Computed values

[HSE03] Sc3Al2N5 (I4/mmm): calculated energy band gap = 1.20 eV
[PBEsol] 4H-silicon carbide, -1% biaxial strain in the (11-20) plane: minimum optical phonon frequency ω_min at the Γ point (imaginary modes negative) = 187.2 cm⁻¹, one-third of the trace of the high-frequency dielectric tensor = 7.169, directionally averaged long-wavelength refractive index = 2.678; vs experiment: unstrained SiC (4H, P63mc): electronic permittivity 6.78 (along c), refractive index 2.698 (at 498 nm)
[r²SCAN] YPaO4 (I41/amd): cell parameter a = 5.367 Å, unit cell dimension c = 10.71 Å, calculated density = 8.263 g/cc, mean nearest-neighbor separation = 2.302 Å, distance from protactinium to the closest atom in its first coordination shell = 2.291 Å, maximum first-shell bond length around protactinium = 2.291 Å
[PBE+D3(BJ)] MoSSe (P-6m2): calculated density = 6.217 g/cc, mean nearest-neighbor separation = 2.464 Å, cell parameter a = 3.210 Å, unit cell dimension c = 12.39 Å, mean distance d_avg of the 6 nearest atoms from the Mo site = 2.464 Å
[HSE06] beta-antimony tetroxide (C2/c): calculated minimum direct band gap = 3.518 eV; vs experiment: SbO2 (Pna21): band gap 3.26 eV (powder, UV-vis absorption at room temperature)
[PET-OMat-S+D3(BJ) (machine-learned potential)] ordered Hf0.5Zr0.5O2 (Pmmn), +0.5% uniaxial strain along [100]: energy difference ΔE with respect to the unstrained lattice = 0.226 meV per atom, uniaxial stress σ (positive in tension) = 1.245 GPa
[PBE] ordered Hf0.5Ti0.5O2 (I-4m2), +0.75% biaxial strain in the (001) plane: energy difference ΔE with respect to the unstrained lattice = 1.149 meV per atom, mean biaxial stress (tension positive) = 2.022 GPa
[vdW-DF-cx] Sn5S3Te2 (R-3m): V/N = 27.5 A^3/atom
[HSE06@PBE] corundum-type gallium oxide, +2% biaxial strain in the (0001) plane, other dimensions held: calculated energy band gap = 3.88 eV; vs experiment: unstrained Ga2O3 (α, corundum, R-3c): band gap 5.1 eV
[PBEsol] lead chloride (Fm-3m), -1.5% uniaxial strain along [110]: energy difference ΔE with respect to the unstrained lattice = 0.537 meV per atom, uniaxial stress σ (positive in tension) = -0.410 GPa
[PBE] Cd6S5Se (Cm): hole effective mass mh* harmonically averaged over directions = 0.320 mₑ
[PET-OMAD-S (machine-learned potential)] ordered In0.25Ga0.75P0.25Sb0.75 (R3m): elastic stiffness constant C44 = 23.44 GPa, Voigt-Reuss-Hill Poisson ratio ν_VRH = 0.290, HV (empirical estimate) = 3.855 GPa, polycrystalline longitudinal elastic wave velocity vl = 3.995 km s⁻¹, S-wave velocity of the polycrystalline material = 2.171 km s⁻¹, θD^el = 238.6 K
[GW (G0W0@PBE)] SrCd2As2 (P-3m1), +2.4% biaxial strain in the (0001) plane: calculated minimum direct band gap = 0.517 eV
[LDA] ordered Sn0.375Si0.625 (R3m), +2% biaxial strain in the (0001) plane, other dimensions held: calculated energy band gap = 0.00 eV
[PBE+D3(BJ)] CuAlNBr (R3m): V/N = 16.5 A^3/atom
[LDA] lead titanate (Pm-3m), at 5 GPa: hole effective mass mh* harmonically averaged over directions = 0.392 mₑ
[HSEsol] SnPbTe2, 2D form (remark: doubtful): EA = 3.43 eV
[PBE] cubic dititanium carbide, -1% biaxial strain in the (001) plane: V/N = 13.3 A^3/atom
[PBE] double hexagonal close-packed lanthanum, started as P63/mmc: V/N = 37.6 A^3/atom; vs experiment: volume 37.42 Å³/atom (diffraction)
[r2SCAN+D3(BJ)-ATM] beta-indium monoselenide (P6_3/mmc), -3% biaxial strain in the (0001) plane: electron band mass = 0.14 mₑ; vs experiment: unstrained InSe (phase not stated): electron mass 0.143 m_e
[LDA (VWN)] CdHf5 (P-62m): density of states within about 0.2 eV of the Fermi energy = 0.804 states/eV per atom
[LDA+SOC] Fe7Ru (P-6m2), at 4 GPa: density of states within about 0.2 eV of the Fermi energy = 1.055 states/eV per atom
[r²SCAN] Sr3ZrHfTiO9 (Amm2), at 3 GPa: V/N = 13.2 A^3/atom
[r2SCAN+rVV10] TaW3 (P2/m): formation enthalpy = -0.07 eV atom⁻¹
[PBE] ordered NbSe0.5S0.5 (P-6m2), on the lattice of V2SeS: density of states within about 0.2 eV of the Fermi energy = 0.559 states/eV per atom, mean Fermi speed = 5.446 10⁵ m/s
[MACE-MPA-0 (machine-learned potential)] LiVO2 (I41/amd), -1.2% uniaxial strain along [110] (remark: doubtful): energy difference ΔE with respect to the unstrained lattice = 0.249 meV per atom, uniaxial stress σ (positive in tension) = -0.656 GPa
[PBE+D3(BJ)] AuAgO8I2 (R3m): calculated density = 3.001 g/cc, mean nearest-neighbor separation = 1.881 Å, cell parameter a = 6.704 Å, unit cell dimension c = 29.28 Å, mean distance d_avg of the 4 nearest atoms from the I site = 1.831 Å
[PBE] Sr2TiPbO6 (I4/m): calculated density = 6.408 g/cc, mean nearest-neighbor separation = 2.125 Å, cell parameter a = 5.730 Å, unit cell dimension c = 8.307 Å, mean distance d_avg of the 6 nearest atoms from the Pb site = 2.172 Å
[PBE] β-quartz GeO2 (P6222): V/N = 16.9 A^3/atom; vs experiment: GeO2 (P42/mnm): volume 9.21 Å³/atom (diffraction)
[PBEsol] Pb2SbVO6 (Amm2): V/N = 12.9 A^3/atom
[PBEsol] Ag3Cu3Sn2 (Pmm2), +2% biaxial strain in the (001) plane, other dimensions held (remark: doubtful): energy difference ΔE with respect to the unstrained lattice = 8.492 meV per atom
[GFN1-xTB (tight binding)] TaW2MoS8 (P3m1): minimum optical phonon frequency ω_min at the Γ point (imaginary modes negative) = 11.86 cm⁻¹